How well do first-principles methods describe C15 YCo2?

### Band gap
| source | value | notes |
|---|---|---|
| PBEsol+SOC | 0.00 eV | calculated |
| rev-vdW-DF2 | 0.00 eV | calculated |
| LDA | 0.00 eV | calculated |
| MGGAC | 0.00 eV | calculated |
| vdW-DF2 | 0.00 eV | calculated |
| HSE06 | 0.00 eV | calculated |
| PBE | 0.00 eV | calculated |
| r2SCAN | 0.00 eV | calculated |
| PBEsol+DMFT | 0.00 eV | calculated |
| PBEsol | 0.00 eV | calculated |
| mBEEF | 0.00 eV | calculated |
| lab | 0 eV | a metal, no gap |

### Volume
| source | value | notes |
|---|---|---|
| r2SCAN | 15.38 Å³/atom | calculated |
| PBEsol | 14.56 Å³/atom | calculated |
| MACE-MPA-0 (machine-learned potential) | 15.41 Å³/atom | calculated |
| PBE | 15.42 Å³/atom | calculated |
| PET-OMat-S (machine-learned potential) | 15.23 Å³/atom | calculated |
| CHGNet 0.3.0 (machine-learned potential) | 15.3 Å³/atom | calculated |
| vdW-DF2 | 16.17 Å³/atom | calculated |
| lab | 15.65 Å³/atom | diffraction |

### Lattice constant a
| source | value | notes |
|---|---|---|
| PBEsol | 7.043 Å | calculated |
| r2SCAN | 7.174 Å | calculated |
| lab | 7.216 Å | Laves phase, X-ray powder diffraction |
| lab | 7.215 Å | - |
| lab | 7.197 Å | powder XRD |
| lab | 7.221 Å | MgCu2 type |